Simulation summary

Q: What does r2SCAN give for CoV5Si2 (space group P-4m2)?
A: The lattice parameter along the a axis is 4.608 Å, the c is 4.634 Å, the mass density is 6.241 g/cm^3 and the mean NN distance is 2.375 Å.

Q: What does r2SCAN give for GaTi2 (space group Cmcm)?
A: The mean atomic volume is 16 Å^3/atom.
Measurements on GaTi2 (P63/mmc) find a volume of 16.15 Å³/atom (diffraction).

Q: What does PBEsol give for HMnOI (space group Pmc21) ((010) plane strained biaxially by -3%)?
A: The mean atomic volume is 15 Å^3/atom.

Task: estimate the HSE06 result for CdMg3Zn4Se8 (space group P3m1).
Answer: mass density 4.469 g/cm^3, mean NN distance 2.509 Å, lattice parameter along the a axis 4.129 Å, c 27.14 Å and ⟨d_NN⟩ (Mg site, 4-fold coordination) 2.556 Å

Q: What does DD-RSH-CAM give for cubic CdSe (space group F-43m) (uniaxial strain ∥ [111]: +2.25%)?
A: The theoretical band gap is 1.5 eV.
Experiment gives unstrained CdSe (sphalerite, F-43m) a band gap of 1.7 eV (300 K, direct).

Task: estimate the PBEsol+DMFT result for Cu5Ni2Rh (space group C2/m).
Answer: highest long-lived on-site d-electron moment in the paramagnetic (PM) phase 0.296 μ_B, largest unscreened (instantaneous) d-shell local moment 1.148 μ_B and quasiparticle mass renormalization 1.610

Task: estimate the r2SCAN result for PbHg5S3Se3 (space group P3m1).
Answer: mass density 7.301 g/cm^3, mean NN distance 2.637 Å, lattice parameter along the a axis 4.295 Å, c 21.98 Å and ⟨d_NN⟩ (Pb site, 4-fold coordination) 2.927 Å

Q: What does PBEsol give for Ag3Ni (space group P4/nmm) (fixed NiPt3 cell)?
A: The magnetic moment is 0.1 μ_B/atom.

Q: What does r2SCAN give for ScAgHfS4 (space group Imma) (-1% uniaxial strain along [010])?
A: The E(ε) − E(0) is 0.471 meV atom⁻¹ and the uniaxial tensile stress (negative in compression) is -0.654 GPa.

Q: What does AM05 give for Al2Mg3Co6Si (space group Immm) (at 1.5 GPa)?
A: The electronic DOS in a window of about ±0.4 eV centered on the Fermi energy is 0.679 states/eV per atom.

Task: estimate the HISS result for ordered Sn0.1Ge0.3Si0.6 (space group R3m).
Answer: theoretical band gap 0.8 eV

Q: What does r2SCAN give for NaInPH (space group P63mc)?
A: The heat of formation is -0.4 eV per atom.

Q: What does MACE-MPA-0 (machine-learned potential) give for BiScCa2O6 (space group R-3) (remark: without LO-TO splitting)?
A: The ω_max(Γ) is 662 cm^-1.

Task: estimate the SCAN+rVV10 result for SrCa3O4 (space group Pm-3m).
Answer: heat of formation -3.2 eV per atom

Q: What does PBEsol give for TiTa2HfO8 (space group P2/m) (remark: doubtful)?
A: The mean atomic volume is 12 Å^3/atom.

Q: What does PBEsol give for Ga4InAs2Sb3 (space group Imm2)?
A: The mean atomic volume is 27 Å^3/atom.

Task: estimate the r2SCAN result for AuIrCa (space group Imma).
Answer: heat of formation -0.5 eV per atom

Task: estimate the LDA result for ordered Ta1.5Nb1.5W (space group Imm2) (at 4 GPa).
Answer: electronic DOS in a window of about ±0.2 eV centered on the Fermi energy 1.037 states/eV per atom

Q: What does PET-MAD-S 1.6 (machine-learned potential) give for B2SbAs (space group Cm) (ordered, space group Cm, 44% unlike pairs)?
A: The heat of formation is 0.2 eV per atom.

Q: What does HSE06 give for Al4ZnAs4S (space group R3m)?
A: The mass density is 3.755 g/cm^3, the mean NN distance is 2.405 Å, the lattice parameter along the a axis is 3.989 Å, the c is 48.62 Å and the ⟨d_NN⟩ (Al site, 4-fold coordination) is 2.438 Å.

Q: What does PBEsol give for InTmTe2 (space group R-3m)?
A: The mass density is 7.228 g/cm^3, the mean NN distance is 3.109 Å, the lattice parameter along the a axis is 4.340 Å, the c is 22.77 Å and the ⟨d_NN⟩ (In site, 6-fold coordination) is 3.215 Å.

Q: What does r2SCAN give for SrIr2P2 (space group I4/mmm) (-1.5% uniaxial strain along [110])?
A: The mean transverse strain ε_trans is 0.394 %.

Task: estimate the SCAN result for Al5CuPtAg (space group P4mm) (fixed CoPtCuAl5 cell).
Answer: theoretical band gap 0.0 eV

Q: What does PBEsol give for Hg2Pb2SeTe3 (space group Pmm2)?
A: The heat of formation is -0.2 eV per atom.

Task: estimate the PBEsol+D3 result for C12H16CdN2O8 (space group C2/m).
Answer: effective mass of electrons 2.30 m_0

Task: estimate the LDA result for ordered PbS0.25Se0.75 (space group Cmmm).
Answer: theoretical band gap 0.2 eV

Q: What does r2SCAN give for Ag2SrGeS4 (space group Pmn21) ((100) plane strained biaxially by -1.5%)?
A: The theoretical E_g^dir is 2.074 eV.

Q: What does r2SCAN+rVV10 give for NbZrSe3Te (space group Pm)?
A: The mean atomic volume is 25 Å^3/atom.

Q: What does PBEsol give for TaC (space group P63/mmc)?
A: The electronic DOS in a window of about ±0.2 eV centered on the Fermi energy is 0.419 states/eV per atom and the average Fermi velocity is 6.388 10⁵ m/s.

Task: estimate the optB88-vdW result for C6H7N3O3 (space group P21/c) (+0.8% biaxial strain in the (001) plane).
Answer: theoretical E_g^dir 3.140 eV

Task: estimate the LAK result for OsRb3S4 (space group I4/mmm).
Answer: magnetic moment 0.1 μ_B/atom

Q: What does PBE0 give for Zn4CoY (space group F-43m) (at 7.5 GPa)?
A: The theoretical band gap is 0.7 eV.